Computed values

Compound	Symmetry	System	Method	Volume [Å³/atom]	observed
RhAu$_{2}$CsCl$_{6}$	R$\bar{3}$	6 GPa	DFT (r2SCAN)	24	-
Pd$_{2}$YMg$_{2}$	I4/mmm	-	PET-OMat-S (machine-learned potential)	20	-
AlMgBa	I4/mmm	-1% strain applied along the [110] axis	hybrid DFT (HSE06)	32	-
Ta$_{2}$BaK$_{2}$O$_{7}$	I4/mmm	4 GPa	DFT (r2SCAN)	14	-
4H-tin disulfide	-	-	rev-vdW-DF2	23	-
MnNaCsTe$_{2}$	I$\bar{4}$m2	-	PET-OMat-S (machine-learned potential)	37	-
Al$_{3}$PAs$_{2}$	I$\bar{4}$m2	+1% biaxial strain parallel to (001)	DFT (PBEsol)	22	-
Mg2InNbO6	R3	-	DFT (r2SCAN)	11	-
BaAu2O4	I41/a	-	PET-OMat-S (machine-learned potential)	16	volume 15.14 Å³/atom (diffraction)
Zr8Pt2CuNi	I4/mmm	-	DFT (PBEsol)	19	-
GeBiSe$_{3}$	P$\bar{3}$1m	-	optPBE-vdW	30	-
Hg$_{2}$CdMgSe$_{4}$	I$\bar{4}$2m	-	DFT (r2SCAN)	29	-
Pd7Zn	Fm-3m	-	DFT (PBEsol)	14	-
Hf3Al5B	R32	-	DFT (r2SCAN)	16	-
YCsTe$_{2}$	P$\bar{3}$m1	-	AM05	39	-
Pd$_{3}$Ti	I4/mmm	-	EAM (force field)	16	Pd3Ti (Pm-3m): volume 13.94 Å³/atom (diffraction)
HfCs$_{2}$Cl$_{4}$Br$_{2}$	C2/m	+2% biaxial strain parallel to (100)	DFT (PBEsol)	33	-
PbSn$_{2}$Ca$_{3}$Se$_{6}$	C2/m	-	DFT (PBEsol)	26	-
Ga$_{2}$Cu$_{2}$Se$_{2}$TeS	C2	-	PBE0+SOC	23	-
Zn$_{3}$MgO$_{4}$	I$\bar{4}$2m	+0.5% strain applied along the [100] axis	DFT (r2SCAN)	12	-
ZrHf$_{3}$N	Pm$\bar{3}$m	-	BEEF-vdW	18	-
Al$_{3}$CuLu$_{2}$	Cm	-	HSE12s	20	-
Mg$_{3}$SSe$_{2}$	P3m1	-	DFT (r2SCAN)	25	-
Au$_{2}$GaScO$_{6}$	P2/m	-	DFT (r2SCAN)	12	-
Ni$_{2}$RuCa$_{2}$	Immm	-	DFT (r2SCAN)	19	-
CsAs	Cmcm	-	DFT (LDA)	35	CsAs (P-62m): volume 37.44 Å³/atom (diffraction)
2H β-gallium selenide	-	2 GPa	rev-vdW-DF2	24	GaSe (P63/mmc) at ambient pressure: volume 24.13 Å³/atom (diffraction)
Ga$_{2}$AlPt$_{9}$	P$\bar{3}$m1	-	mBEEF	14	-
TiGa2Al3	P-4m2	-	SevenNet-0 (machine-learned potential)	17	-
Al$_{2}$GaAs$_{3}$	P31m	-	DFT (r2SCAN)	23	-
ZrMgBaSe$_{4}$	P4/nbm	+1.6% biaxial strain parallel to (001)	DFT (PBEsol)	32	-
Ba$_{2}$NF	R$\bar{3}$m	-	DFT (LDA)	22	-